First-principles data

PBEsol gives the (100) surface of CoCu2 in I4/mmm (3.7 Å film) a density of states within about 0.2 eV of the Fermi energy of 0.653 states/eV per atom, a spin polarization P close to the Fermi level of -49.00 % and a largest local spin magnetic moment μ_spin of 1.822 μ_B.

PBE gives monoclinic Al8C3Si2Ge in Cm (remark: doubtful: the cell and its end members may not have kept one structure) a formation energy referenced to the Cm phases of Al8C3Si3 and Al8C3Ge3 of -4.246 meV atom⁻¹.

PBE gives a neutral vacancy on the sulfur sublattice (3-fold site) in Mo6SnS8 Chevrel phase (30-atom supercell, referenced to the pure elements) a formation energy of 2.67 eV.

When SnSe (alpha phase, Pnma) is measured, the band gap is 1.4 eV (few layers, film, 6 layers, 4.2 K, scanning tunneling spectroscopy). HSE06@PBE gives a freestanding sheet of alpha-tin(II) selenide (2 monolayers) a computed energy band gap of 1.28 eV.

When NaCrF4 (P21/c) is measured, the volume is 12.66 Å³/atom (diffraction). PBEsol gives monoclinic NaCrF4 in P2/m a mean atomic volume of 12.8 Å³ per atom.

LDA gives arsenic-site selenium in rhombohedral boron subarsenide (B6As) in R-3m (1 in every 4 substituted) (remark: doubtful) a total spin moment per cell of 0.203 μ_B and a largest local spin magnetic moment μ_spin of 0.081 μ_B.

PBE predicts that tetragonal FeNiB2 in I-4m2 has a mean atomic volume of 8.0 Å³ per atom.

In experiments on AlAs (F-43m), the smallest direct gap is 3.1 eV (0 K, at zone centre). LDA gives wurtzite AlAs in P63mc a computed smallest valence-to-conduction band gap at the same k-point of 1.718 eV.

MACE-MPA-0+D3(BJ) (machine-learned potential) predicts that zinc-site aluminum in zinc blende ZnO (1 in every 16 substituted) has an energy of substitution of -3.24 eV.

revPBE predicts that a neutral Te vacancy in rock-salt GaTe in Fm-3m (32-atom cell, Ga-rich) (remark: doubtful: it includes the strain energy of another functional's geometry) has a formation energy of 0.96 eV.

SevenNet-l3i5 (machine-learned potential) gives In3Ga2As5 in Imm2 a Debye temperature ΘD from the average sound velocity of 240.9 K.

In experiments on ScS (Fm-3m), the volume is 17.23 Å³/atom (diffraction). PBEsol gives NaCl-type scandium monosulfide a mean atomic volume of 17.0 Å³ per atom.

HSE06@PBE predicts that nitrogen-site carbon (next to 1 Ge and 2 Si) in hexagonal Ge3Si3N8 in P-6 (1 in every 24 substituted) (remark: doubtful) has a computed width of the largest electronic gap close to EF of 2.139 eV.

PBE gives tetragonal TiTaNbC3(110) surface in I4mm (6.7 Å thick) a density of states within about 0.2 eV of the Fermi energy of 0.246 states/eV per atom.

r2SCAN predicts that a neutral vacancy on the nitrogen sublattice (site 3 of 5) in monoclinic Sc3AlInN5 in Cm (30-atom supercell, referenced to the pure elements) (remark: doubtful: it includes the strain energy of another functional's geometry) has a formation energy of 3.42 eV.

HSE06@PBE gives rhombohedral PbSnSTe(11-20) surface in R3m (4.4 Å thick) an E_vac − E_VBM of 5.08 eV.

MS2 predicts that nitrogen-site oxygen in hexagonal molybdenum mononitride (MoN) in P6_3/mmc (1 in every 16 substituted) has a density of states within about 0.4 eV of the Fermi energy of 0.439 states/eV per atom.

PBE predicts that nitrogen-site sulfur (next to 3 In and 3 Sc) in trigonal Sc2InN3 in P-3m1 (1 in every 12 substituted) has a lattice parameter a of 3.288 Å, a cell length c of 8.031 Å, a ⟨d⟩ from the doped site to its 6 NNs of 2.481 Å and a per-atom volume change ΔV/V0 of 4.485 %.

PBE predicts that cubic Ga4PN3 in P-43m has a mass density of 5.282 g/cc, an average nearest-neighbour interatomic distance of 2.057 Å, a lattice parameter a of 4.800 Å, an average nearest-neighbor distance around P (CN = 4) of 2.237 Å and an average nearest-neighbor distance around N (CN = 4) of 2.031 Å.

As measured, the (110) surface of AlSb (F-43m) has an electron affinity of 3.6 eV ((110) face, photoelectric threshold minus the band gap). HSE06@PBE predicts that the (110) surface plane of aluminum antimonide (AlSb) (8.8 Å thick) has a conduction band minimum below the vacuum level of 3.81 eV.

HSE06@PBE gives orthorhombic SnGeN2(010) surface in Ima2 (3.8 Å thick) a computed energy band gap of 1.72 eV.

PET-OMat-S (machine-learned potential) gives Hf substituting for Zr in ZrNbO4 in P-4m2 (1 in 4) an energy of substitution of -0.25 eV.

LDA predicts that β-TaNO(001) surface in P2_1/c (10.1 Å thick) has a specific surface energy of 2.15 J/m².

PBEsol gives a neutral vacancy on the phosphorus sublattice (next to 2 Al and 2 Au) in orthorhombic InAuAl2P4 in Pmm2 (32-atom supercell) a mean radial shift ⟨Δr⟩ of the defect's first neighbours (negative if inward) of 0.594 Å and a greatest distance moved by any host atom of 0.716 Å.

LAK gives monoclinic Ti2SiGe3 in P2/c a mean atomic volume of 15.7 Å³ per atom.

PBE predicts that a neutral vacancy on the calcium sublattice (6-fold site) in monoclinic LiCa4GaAs4 in Cm (30-atom supercell, referenced to the pure elements) has a formation energy of 4.23 eV.

Measurements on MgCuSn (F-43m) find a = 6.22 Å. PBE gives half-Heusler MgCuSn a lattice parameter a of 6.248 Å.

PBEsol gives L12 Fe3Ni(111) surface in Pm-3m (4.0 Å thick) (remark: doubtful) a spin polarization P close to the Fermi level of -75.74 % and a largest local spin magnetic moment μ_spin of 2.721 μ_B.

PBE+D3 predicts that a freestanding sheet of aluminum monoselenide (AlSe) has a conduction band minimum below the vacuum level of 3.71 eV.

r2SCAN+D3(BJ) gives a freestanding sheet of monoclinic TaMoSe4 in Cm (2 monolayers) an average nearest-neighbour interatomic distance of 2.551 Å, a thickness between the outermost atoms of 9.742 Å and an average layer-to-layer distance of 6.398 Å.

PBE predicts that Zr3Mn8Al in P3m1 has a net magnetic moment μ of 0.18 μB per atom.

PET-OMat-S (machine-learned potential) predicts that cubic Mg8SiGe3 in Pm-3m has a mean atomic volume of 21.8 Å³ per atom.